First-principles data

MACE-MPA-0 (machine-learned potential) gives Cd2YBiO4Br2 (space group Pm) an atomic volume of 22.5 Å³/atom. GFN1-xTB (tight binding) predicts that zinc-blende SiGe has an atomic volume of 23.1 Å³/atom. PET-OMat-S+D3(BJ) (machine-learned potential) predicts that Hg₂TeSe (space group P4̄m2) has an atomic volume of 32.3 Å³/atom. PET-OMat-S (machine-learned potential) gives wurtzite aluminum nitride (space group P6₃mc) an atomic volume of 10.6 Å³/atom. Experimentally, AlN (P63mc) has a volume of 10.43 Å³/atom (diffraction). LDA predicts that Ag2As2S3Se3 (space group Cm) has an atomic volume of 20.9 Å³/atom. PET-OMAD-S (machine-learned potential) predicts that α-NiS (space group P63/mmc) has an atomic volume of 12.7 Å³/atom. In experiments on NiS (P63/mmc), the volume is 13.71 Å³/atom (300 K, diffraction). PBEsol predicts that MoIr (space group R3̄m) has an atomic volume of 14.6 Å³/atom. In the lab, MoIr (Pmma) shows a volume of 14.64 Å³/atom (diffraction). PBE predicts that hafnium silicate (space group F4̄3m) has an atomic volume of 23.5 Å³/atom. Measurements on HfSiO4 (I41/amd) find a volume of 10.73 Å³/atom (diffraction).